When Sr₄YSc₇O₁₆ (Pm, No. 6) is calculated with HSE06 (remark: doubtful: the cell isn't fully relaxed), the volume is 12.7 Å³/atom.

We ran PET-MAD-S 1.6 (machine-learned potential) on MgRh₂ZnGa₂ (P-3m1, No. 164) and found that its volume is 14.3 Å³/atom.

When TaWTi₂C₄ (P3m1, No. 156) is calculated with PBEsol, the volume is 10.6 Å³/atom.

We ran MACE-MPA-0 (machine-learned potential) on RbSiH₂ (C2, No. 5) and found that its volume is 22.7 Å³/atom.

We ran PBEsol on KAgTl₂O₂ (Cm, No. 8) and found that its volume is 21.6 Å³/atom.

When Hf₃ZrN₃ (R3m, No. 160) is calculated with r2SCAN+D3(BJ)-ATM, the volume is 13.3 Å³/atom.

When LaScS₂ (R3m, No. 160) is calculated with PBEsol, the volume is 20.8 Å³/atom.

When Fr₂MgZnI₆ (P-3m1, No. 164) is calculated with OFR2, the volume is 39.3 Å³/atom.

When ZrZn₂Ga (P4/mmm, No. 123) is calculated with PBEsol, the volume is 16.0 Å³/atom.

When ZrRhSi (Pnma) is calculated with PBEsol, the volume is 15.7 Å³/atom.

We ran PBEsol on Li₂YSbSe₄ (P2/m, No. 10) and found that its volume is 22.4 Å³/atom.

When Nb₃N₅ (Cmcm, No. 63) is calculated with HSE06, the volume is 12.7 Å³/atom.

When BaAg₂SnS₂Se₂ (C2, No. 5) ((001) biaxial strain, ε = -1%) is calculated with TM, the volume is 25.7 Å³/atom.

When BaCaTe₂ (R3m, No. 160) is calculated with PET-MAD-S 1.6 (machine-learned potential), the volume is 37.8 Å³/atom.

When CaNb₂Pt₂ (I4/mmm, No. 139) is calculated with HSEsol, the volume is 20.1 Å³/atom.

We ran PET-MAD-S 1.6 (machine-learned potential) on KTaO3 (Pm-3m) (+1.5% biaxial strain in the (110) plane) and found that its volume is 13.0 Å³/atom. In the lab, unstrained KTaO3 (Pm-3m) shows a volume of 12.69 Å³/atom (298 K, diffraction).